Crystal & Symmetry & Case & Functional & Remark & Result & experiment \\
\hline
Ta3Ru5B2 & #127 & - & DFT (PBE) & doubtful: the k-mesh, or the interpolation on it, may be too coarse & cell length c 3.007 Å; theoretical density 13.23 g/cc; average nearest-neighbor distance 2.337 Å; minimum distance from B to its nearest neighbors 2.185 Å; largest B–ligand distance in the first coordination shell 2.210 Å & - \\
Al4P3As & I-42m & +1% biaxial strain in the (001) plane, other dimensions held & rSCAN & - & electron effective mass m* 0.31 m_e & - \\
HfZrO4 & Pc & +0.8% uniaxial strain along [010] & GW (G0W0@PBE) & - & calculated Eg (direct) 5.852 eV & - \\
rock-salt SnSe & Fm-3m & - & DFT (PBE) & - & lattice parameter a 6.051 Å; theoretical density 5.926 g/cc; average nearest-neighbor distance 3.026 Å & a = 6.02 Å (halite, 298 K); SnSe (Pnma): density = 6.18 g/cm³ (theoretical (fully dense) density) \\
TiPtSi2 & #11 & +2.25% biaxial strain in the (001) plane & DFT (PBE) & - & density of electronic states g(E) within roughly 0.2 eV on either side of the Fermi level 0.452 states/eV per atom; strain energy 9.968 meV/atom; average in-plane stress (σxx + σyy)/2 (tensile > 0) 4.305 GPa & - \\
NiWO4 (nickel tungstate) & #13 & spins ferromagnetic & DFT-LDA & doubtful: it includes the strain energy of another functional's geometry & ΔHf -1.95 eV atom⁻¹ & NiWO4 (P2/c): formation enthalpy = -270.9 kcal/mol (298 K) \\
β-silicon nitride & #176 & - & DFT (PBE) & - & softest optical mode frequency at q = 0 (negative if unstable) 176.4 cm-1; mean electronic dielectric constant ε∞ 4.281; direction-averaged n(0) 2.069; double refraction (ne − no) 0.022 & electronic permittivity = 4, refractive index = 2.05 (β, at 589 nm, in the basal plane) \\
Zn3S2Se & I-4m2 & -0.5% biaxial strain in the (001) plane & DFT (PBEsol) & - & mean atomic volume 20.1 Å^3/atom & - \\
LaZnPO & P4/nmm & - & PET-OMAD-S (machine-learned potential) & - & mean atomic volume 17.5 Å^3/atom & - \\
CsNdO2 & #141 & - & DFT (PBE) & doubtful: the run may have ended in a false, metastable or unconverged electronic or spin state & DOS at the Fermi level 2.903 states/eV per atom; spin polarization P close to the Fermi level 100 % & - \\
BaPd2PGe & P4mm & - & rVV10 & - & mean atomic volume 21.1 Å^3/atom & - \\
LaAsP2 & #12 & - & DFT (PBEsol) & - & density of electronic states g(E) within roughly 0.2 eV on either side of the Fermi level 0.380 states/eV per atom & - \\
Ta6Co6Ni & #166 & - & DFT (PBE) & - & mean atomic volume 13.7 Å^3/atom & - \\
CsInCl2 & #63 & - & PET-OMat-S (machine-learned potential) & without LO-TO splitting & top zone-centre optical mode 151 cm-1 & - \\
InAl2Sb3 & P1 & - & DFT (PBE) & doubtful: it relaxed to a cell whose proportions differ from the given one's by over 8% & mh* (harmonic average over directions) 0.092 m_e & - \\
PtFeF4 & #140 & - & PBE+U & - & magnetic moment 0.00 μ_B/atom & - \\
WReO6 & #123 & on the lattice of WMoO6 & revPBE & - & density of electronic states g(E) within roughly 0.2 eV on either side of the Fermi level 0.172 states/eV per atom & - \\
Cu2WS4 (copper tungsten sulfide) & - & nanosheet, +4% biaxial strain in its plane & PET-OMat-S (machine-learned potential) & without LO-TO splitting & top zone-centre optical mode 440 cm-1 & - \\
InGaO3 & #148 & +2.4% biaxial strain in the (0001) plane & DFT (PBEsol) & - & strain along the (0001) plane normal -2.042 % & - \\
VHfSSe3 & #156 & spins alternating (10-10) planes & PBE+D3(BJ) & - & theoretical density 6.655 g/cc; average nearest-neighbor distance 2.529 Å & - \\
In2Ga2SSe3 & - & nanosheet, -1.5% biaxial strain in its plane & DFT (PBEsol) & - & electron effective mass m* 0.22 m_e & - \\
Al2AsSb & P-4m2 & - & DFT (PBE) & - & single-crystal elastic constant C13 41.82 GPa; single-crystal elastic constant C33 86.30 GPa; single-crystal elastic constant C44 41.57 GPa; Poisson's ratio (Voigt–Reuss–Hill average) 0.257; empirical-model Hv 5.009 GPa; isotropic aggregate VP 5.108 km/s & - \\
Ba3ZrSn2O9 & #164 & - & DFT (PBE) & - & ΔHf -2.56 eV atom⁻¹ & - \\
Ruddlesden-Popper Ba2ZrO4 & #139 & +1.5% uniaxial strain along [110] & rigid-ion Morse (force field) & - & strain energy 1.979 meV/atom; uniaxial tensile stress (negative in compression) 2.474 GPa & - \\